Benchmark for 6H-RbZnF3

Volume: calculated: DFT (r2SCAN) 14.42 Å³/atom | experiment: 14.50 Å³/atom (diffraction)